Computed values

formula  symmetry  case  theory  remark  result  experimental value
rhombohedral PdCuSi$_{3}$Ge  R3m  -  PET-OMat-S (machine-learned potential)  -  highest phonon frequency at q = 0 for the cell used in the calculation 307.5 1/cm  -
(1 1 0) cubic aluminum nitride surface  F-43m  9.3-Å-thick slab  PBEsol  -  surface energy 2.42 J m⁻²  -
CaCd3  -  (111) film, about 13 Å thick  r2SCAN+D4  -  workfunction 3.38 eV  -
MgI2O6  P3  neutral O vacancy (next to 1 I and 1 Mg), 27-atom cell  PBE+D3(BJ)  -  average nearest-neighbor outward relaxation at the defect site 0.021 Å; maximum atomic displacement in the host lattice 0.276 Å  -
trigonal In$_{4}$Se$_{3}$S  P3m1  -  PBE+D3(BJ)  -  bulk modulus K 29 GPa  -
GaAl5  C2/m  (100) surface, 18.1 Å film  r²SCAN  doubtful: it includes the strain energy of another functional's geometry  surface energy 1.07 J m⁻²  -
FeSi-type OsSi  P213  -  HSEsol  -  calculated band gap 1.16 eV  band gap = 0.34 eV (cubic FeSi type, 300 K)
tetragonal tin monoxide  -  nanosheet, 1 monolayer  optB88-vdW  -  conduction band minimum below the vacuum level 2.33 eV  SnO (P4/nmm): electron affinity = 3.8 eV (printed film about 4 nm thick, UPS)
orthorhombic Ta$_{4}$NbWC$_{2}$N$_{4}$  Imm2  -  revPBE  -  average DOS within approximately ±0.4 eV of the Fermi level 0.150 states/eV per atom  -
monoclinic FePdSnPb$_{3}$  C2  -  SevenNet-0 (machine-learned potential)  -  heat of formation 0.02 eV atom⁻¹  -
(1 0 0) tetragonal SnPbSeTe surface  P4/nmm  4.4-Å-thick slab  PBE  -  ionization potential (IP) 4.61 eV  -
wurtzite ZnO  P63mc  (10-10) surface, 11.2 Å film  HSE06@PBE  -  calculated band gap 2.57 eV  bulk ZnO (P63mc): band gap = 3.37 eV (powder, 10 K, photoluminescence)
cubic Mg$_{4}$SnSiO$_{8}$  F-43m  -  r²SCAN  -  volume per atom 10.3 A^3/atom  -
rammelsbergite (nickel diarsenide)  -  (1 0 0) surface plane, 11.7-Å-thick slab  PBEsol  -  average DOS within approximately ±0.2 eV of the Fermi level 0.311 states/eV per atom  -
Rb2O  R-3m  (10-11) surface, 14.6 Å film  PBEsol  -  ionization potential (IP) 1.74 eV  -
InGaSb2  P3m1  (11-20) surface, 8.9 Å film  PBE  -  conduction band minimum below the vacuum level 3.80 eV  -
(1 1 1) cubic Fe$_{3}$Ge surface  Pm-3m  10.5-Å-thick slab  LDA  -  magnetic moment 1.64 μ_B/atom  -
rhombohedral CuInSSe  R3m  -  PBE  -  lattice parameter along the a axis 4.023 Å; cell parameter along the c axis 20.12 Å; mass per unit volume 5.112 g/cm3; mean nearest-neighbour distance 2.445 Å; minimum interatomic distance 2.341 Å  -
monoclinic Ga$_{5}$AlSb$_{3}$P$_{3}$  Cm  -  PBE  -  average distance between Sb and its 4 nearest neighbours 2.644 Å; average distance between P and its 4 nearest neighbours 2.434 Å  -
Sb$_{4}$SSe$_{5}$  -  neutral antisite sulfur on the selenium sublattice ($\mathrm{S_{Se}}$) (site 1 of 3) in a sheet, supercell size: 20 atoms  PBE  -  conduction band minimum below the vacuum level 4.99 eV  -
monoclinic Ge$_{2}$Sb$_{2}$Se$_{2}$S$_{3}$  Cm  -  r2SCAN+rVV10  doubtful: it includes the strain energy of another functional's geometry  enthalpy of mixing ΔH$_{mix}$ from the Cm end members Ge$_{2}$Sb$_{2}$Se$_{5}$ and Ge$_{2}$Sb$_{2}$S$_{5}$ 4.394 meV/atom  -
nickel gold aluminum antimonide Ni2AuAlSb2  R3m  (11-20) slab, 6.2-Å-thick slab  PBEsol  -  mean nearest-neighbour distance 2.495 Å; geometric slab thickness excluding atomic radii 4.407 Å; minimum interatomic distance 2.377 Å  -
NaBiS2  R-3m  (11-20) surface, 4.0 Å film  revPBE+D3(BJ)  -  conduction band minimum below the vacuum level 2.42 eV  -
(1 1 0) cubic mercury telluride surface  F-43m  11.5-Å-thick slab  PET-OMat-S+D3(BJ) (machine-learned potential)  -  surface energy 0.27 J m⁻²  -
orthorhombic perovskite barium titanate  -  lead dopant on a barium site ($\mathrm{Pb_{Ba}}$), substituted fraction x = 1/8  PET-MAD-S 1.6 (machine-learned potential)  -  substitutional energy 4.44 eV  -
tetragonal LiCu$_{2}$P$_{2}$  I4/mmm  neutral antisite copper on the phosphorus sublattice ($\mathrm{Cu_{P}}$), pure-element reservoirs, 25-atom supercell  PBE  -  E$_{f}$ 1.21 eV  -
(0 1 0) orthorhombic bismuth sulfoiodide surface  Pnma  6.2-Å-thick slab  HSE06@PBE  -  calculated band gap 2.38 eV  bulk BiSI (Pnma): band gap = 1.63 eV (band-edge photoluminescence peak at room temperature)
MnP-type NiSi  Pnma  (100) surface, 10.4 Å film  revPBE  -  average DOS within approximately ±0.2 eV of the Fermi level 0.397 states/eV per atom  -
(0001) hexagonal titanium surface  P6/mmm  12.1-Å-thick slab  MEAM (force field)  -  surface energy 1.86 J m⁻²  Ti (phase not stated): mean surface energy = 1.69 J/m² (at the melting point)
orthorhombic VCr$_{3}$B$_{3}$C  Amm2  -  PET-OMat-S (machine-learned potential)  -  volume per atom 8.3 A^3/atom  -
W3S5Se  Cm  sheet, 2 layers  PBE+D3(BJ)  doubtful  ionization potential (IP) 4.86 eV  -
(1 0 0) orthorhombic CdZn$_{4}$SSe$_{4}$ surface  Imm2  8.2-Å-thick slab  PBE  -  mean nearest-neighbour distance 2.409 Å; geometric slab thickness excluding atomic radii 6.670 Å; minimum interatomic distance 2.288 Å  -